Simulation summary

According to r²SCAN+rVV10, SrCr2O4 in P21/m has an average volume per atom of 12.3 Å³/atom. In experiments on SrCr2O4 (Pmmn), the volume is 12.51 Å³/atom (diffraction).

According to r²SCAN, SnTi3B4 in Pmmm, #47 has an average volume per atom of 11.6 Å³/atom.

According to r²SCAN, K4PdPtTe4 in Pmmm has an average volume per atom of 32.7 Å³/atom.

At the r²SCAN level, Cd2Co3O8 in R-3m shows an average volume per atom of 10.9 Å³/atom.